Simulation summary

Formula; Space group; System; Theory; Computed bandgap energy [eV]; measured
BN; P-6m2; sheet, 5 layers; rSCAN; 4.9; BN (P-6m2): optical gap = 5.83 eV (film, 1 layer, UV-vis absorption)
Hf2ZrS2Se2Te2; C2; -; r²SCAN+D3(BJ); 0.5; -
1T-CrTe2; P-3m1; -; revPBE; 0.0; -
NiSi; -; thin (100)-oriented layer, roughly 8 angstroms thick; PBEsol; 0.0; -
ordered BiSbSe₀.₅Te₀.₅S₂; -; ultrathin sheet; PBE0@PBE; 1.8; -
cubic HgTe(110); F-43m, no. 216; 4.7 Å thick film; HSE06; 1.9; bulk HgTe (F-43m): band gap = 0 eV (a semimetal, at an unstated temperature)
paraelectric LiNbO₃; -; -; HSE06@PBE; 4.4; LiNbO3 (R3c): band gap = 4.0 eV (approximate)
trigonal AlB₂P₃(11-20); P3m1, no. 156; 8.5 Å thick film; PBEsol; 0.4; -
tetragonal ordered Zn₀.₅Cd₀.₅O(110); P4/mmm, no. 123; 9.0 Å thick film; r2SCAN; 0.3; -
HgZnO2; P3m1; (11-20) surface, 5.0 Å film; PBEsol; 1.5; -
monoclinic Bi₃SbTe₆; Pm, no. 6; -; HSE06@PBE; 0.5; -
orthorhombic ordered Mg₀.₅Zn₀.₅O; Cmmm, no. 65; -; GW (G0W0@PBE); 3.8; Mg0.5Zn0.5O (alloy): band gap = 4.5 eV (film)
orthorhombic GeS; -; ultrathin sheet, 3 monolayers; LDA; 1.3; GeS (Pnma): band gap = 1.6 eV (nanostructure, 60 layers, absorption edge)
NbSeTe; P63mc; sheet, 3 layers; LDA; 0.0; -
triclinic InGa₃Al₂P₂As₄; P1, no. 1; -; HSE06@PBE; 1.8; -
zincblende GaN; -; -; mBJ; 2.7; band gap = 3.3 eV (cubic)
trigonal Te; P3121; (10-11) surface, 11.6 Å film; HSE06; 0.0; bulk Te (P3121): band gap = 0.33 eV (0 K)
PbSnSTe; R3m; -; HSE06; 0.3; -
monoclinic PdSeS(001); P2₁/c, no. 14; 5.7 Å thick film; PW91; 0.0; bulk PdSeS (PdS2 type): band gap = 0.65 eV
AgInI4; P2/m; sheet, 2 layers; r2SCAN; 0.8; -
ScAl2InO6; R3; -; r²SCAN0; 6.4; -
V2AlC MAX phase; P63/mmc; (11-20) surface, 4.3 Å film; SCAN; 0.0; bulk V2AlC (MAX phase, P63/mmc): band gap = 0 eV (a metal, no gap)
orthorhombic Na₂MgCl₄(100); Pbam, no. 55; 17.2 Å thick film; HSE06@PBE; 5.2; -
monoclinic ordered In₀.₅GaAl₀.₅O₃; Cm, no. 8; -; HSE06; 4.0; -